Simulation summary

At the LDA level, NiAs-type PtPb shows a formation energy of -0.23 eV/atom. When PtPb (P63/mmc) is measured, the formation enthalpy is -69 kJ/mol (give or take 0.034, by direct synthesis calorimetry). At the r2SCAN+rVV10 level, tetragonal Cu4ZnGa2GeS8 (P-42m) shows a formation energy of -0.63 eV/atom. At the r2SCAN level, tetragonal TaWSi4 (P4/mmm) shows a formation energy of -0.35 eV/atom. According to r2SCAN, triclinic La11CuNb4O28 (P1) has a formation energy of -3.36 eV/atom. At the r2SCAN level, tetragonal Ni3SiH (P4/mbm) shows a formation energy of -0.31 eV/atom. According to r2SCAN+rVV10, Cs3SeS4 (P-1) has a formation energy of -0.93 eV/atom. According to r2SCAN, tetragonal Y4ON3 (I4/mmm) has a formation energy of -2.31 eV/atom. At the r2SCAN level, CsTh2Sb3 (P-3m1) shows a formation energy of -0.97 eV/atom. At the r2SCAN+rVV10 level, NaLaCuH5 (Ama2) shows a formation energy of -0.39 eV/atom. At the r2SCAN level, rhombohedral Sb2(TeO6)(SO4)2 (R-3) shows a formation energy of -1.25 eV/atom. According to r2SCAN+rVV10, Pb2Sc5Zr2N6 (P63/mmc) has a formation energy of -1.80 eV/atom. According to r2SCAN+rVV10, orthorhombic Zn3PbSn2P6 (Fdd2) has a formation energy of -0.20 eV/atom. At the r2SCAN level, hexagonal ZrOsB (P-62m) shows a formation energy of -0.70 eV/atom. According to HSE06, Ca2Al2S5 (C2/c) has a formation energy of -1.66 eV/atom. At the r2SCAN level, cubic MgCu3Zn3 (I-43m) shows a formation energy of -0.04 eV/atom. According to r2SCAN+rVV10, orthorhombic Cs2CuInBi2 (Ibam) has a formation energy of -0.28 eV/atom. According to r2SCAN, orthorhombic SiC (silicon carbide) (Pbca) has a formation energy of -0.24 eV/atom. Experiment gives SiC (phase not stated) a formation enthalpy of -15 kcal/mol (298 K). At the r2SCAN+rVV10 level, tetragonal KCu2AsSe4 (I-42m) shows a formation energy of -0.37 eV/atom. At the r2SCAN level, orthorhombic Sc2ReB3 (Cmcm) shows a formation energy of -0.59 eV/atom. At the r2SCAN level, orthorhombic Cu2GeTe2S (Imm2) shows a formation energy of -0.17 eV/atom. At the r2SCAN+U level, Ac4Cu3WO12 (R-3c) shows a formation energy of -2.60 eV/atom. According to r2SCAN, orthorhombic SrZr3Sb4 (Fmmm) has a formation energy of -0.84 eV/atom. At the r2SCAN level, Pb3CdRu4O14 (R-3m) shows a formation energy of -1.22 eV/atom. At the r2SCANh level, BiCu23GaAs7S32 (Cm) shows a formation energy of -0.31 eV/atom.